PBE predicts that VTaS₅ [I4mm, no. 107] (at 3 GPa) has a volume of 30.2 Å3/atom.
GFN1-xTB (tight binding) predicts that GeSi₂C₂ [R3m, no. 160] (at 4.5 GPa) has a volume of 13.0 Å3/atom.
In the lab, In9Co2K (P6/mmm) shows a volume of 23.63 Å³/atom (293 K, diffraction). MACE-MPA-0 (machine-learned potential) gives In₉Co₂K [P6/mmm, no. 191] a volume of 24.6 Å3/atom.
r2SCAN gives HfCa₄N₄ [P1̄, no. 2] (-1% biaxial strain in the (100) plane) a volume of 16.7 Å3/atom.
PBEsol predicts that Lu₂YLaO₆ [Pm, no. 6] (+1% uniaxial strain along [100]) has a volume of 13.7 Å3/atom.
PBEsol gives ScYLa₂O₆ [Amm2, no. 38] (at 5 GPa) a volume of 14.3 Å3/atom.
PBE predicts that MgCd2ZnS4 [Pmmm] (at 9 GPa) has a volume of 17.4 Å3/atom.
r2SCAN predicts that AlTlMg₂ [F4̄3m, no. 216] has a volume of 22.3 Å3/atom.